samarium bismuth molybdenum oxide SmBiMoO5 (P-1, triclinic) by r2SCAN+rVV10 (remark: 4f moments left out) => net moment 0.0 μB per atom
α-As2Te3 (C2/m, monoclinic), temperature: 300 by Boltzmann equation in PET-MAD, on a structure that the potential relaxed and DFT didn't => mean lattice thermal conductivity at 300 K by the Boltzmann equation in a learned potential 1.32 W/(m K), lattice thermal conductivity in its best direction at 300 K by the Boltzmann equation in a learned potential 2.93 W/(m K), lattice thermal conductivity in its worst direction at 300 K by the Boltzmann equation in a learned potential 0.39 W/(m K), ratio of the best direction's lattice thermal conductivity to the worst's at 300 K by the Boltzmann equation in a learned potential 7.59, mean lattice thermal conductivity with one isotope of each element at 300 K by the Boltzmann equation in a learned potential 1.33 W/(m K), mean width of the phonons, as a share of their frequency, at 300 K by the Boltzmann equation in a learned potential 2.28 % [experiment: thermal conductivity = 2.5 W/(m K) (298 K)]
rhenium osmium nitride Re3OsN (P-6m2, hexagonal) by r²SCAN => energy of formation -0.1 eV per atom
In2SiO3 (Cmc21, orthorhombic) by r²SCAN => energy of formation -1.9 eV per atom
Co3C (Pnma) by r²SCAN => energy of formation 0.2 eV per atom [experiment: formation enthalpy = 4 kcal/mol (298 K)]
Fe2TiO5 (Cc) by HSE => energy of formation -2.2 eV per atom [experiment: Fe2TiO5 (pseudobrookite, Cmcm): formation enthalpy = -1753.5 kJ/mol (298 K)]
PtSnO3(CO3) (P1, triclinic) by r2SCAN+rVV10 => energy of formation -1.1 eV per atom
Bi2Ge3Te6 (R3m, rhombohedral) by optB86b-vdW => energy of formation -0.1 eV per atom [experiment: Bi2Ge3Te6 (R-3m): formation enthalpy = -266.9 kJ/mol (powder, 298 K, EMF of concentration cells)]
LiPb4MnTa5S11 (R3m, rhombohedral) by r²SCAN => density 7.87 g/cm³, energy above competing phases 23 meV/atom, cohesive energy 5.09 eV/atom, states at Fermi level 0.23 per eV per atom
ScFe4Si2 (Pnnm), double counting: fixed, bands: r2scan, kelvin: 600 by r2SCAN+DMFT at 600 K with a fixed double counting, paramagnetic => paramagnet's gap by DMFT 0.0 eV
Sr2RhO5 (Pna21) by LDA+U => twist of the spin spiral, by the generalised Bloch theorem 382 ° per nm
AgSn2Bi3 (Imm2) by r2SCAN+rVV10 => energy of formation 0.2 eV per atom